Simulation summary

| Formula | Symmetry | System | expt. | Theory | Remark | Result |
|---|---|---|---|---|---|---|
| B2 PdAl | - | - | - | PBEsol | - | volume 14.1 Å³/atom |
| Mg2ZrO4 | Imma | - | - | HSE06@PBE | - | calculated band gap 5.89 eV |
| CdNi2SiO6 | P-3m1 | - | - | PET-OMat-S (machine-learned potential) | doubtful: it relaxed to a cell whose proportions differ from the given one's by over 8% | lowest optical phonon at the zone centre (negative if imaginary) -312.9 cm⁻¹ |
| In5AlN6 | P3m1 | biaxially strained by -0.75% in the (0001) plane | - | PET-MAD-S 1.6 (machine-learned potential) | - | volume 14.5 Å³/atom |
| TaMo2N3 | P-3m1 | biaxially strained by -0.75% in the (10-10) plane | - | r2SCAN | - | density of states within about 0.4 eV of the Fermi level 0.399 states/eV per atom |
| InBr | Cmcm | uniaxially strained by +2% along [100] | unstrained InBr (Cmcm): volume 32.67 Å³/atom (diffraction) | r²SCAN+rVV10 | - | volume 31.4 Å³/atom |
| CuCdSb | F-43m | - | - | LDA | - | lowest optical phonon at the zone centre (negative if imaginary) 130.0 cm⁻¹ |
| Nb2O5 | Pbam | - | Nb2O5 (C2/c): volume 11.91 Å³/atom (diffraction) | MACE-MPA-0 (machine-learned potential) | - | volume 17.7 Å³/atom |
| NbTaAl6 | C2/m | - | - | WC | doubtful: it includes the strain energy of another functional's geometry | formation energy -0.37 eV/atom |
| Ac2ZnGe | Fm-3m | - | - | LDA | - | lowest optical phonon at the zone centre (negative if imaginary) 94.47 cm⁻¹ |
| Ba2ZrTiO6 | P4/mmm | - | - | LDA | - | formation energy -3.59 eV/atom |
| HfZrO4 | R-3m | at 8 GPa | - | r2SCAN | - | calculated band gap 4.12 eV |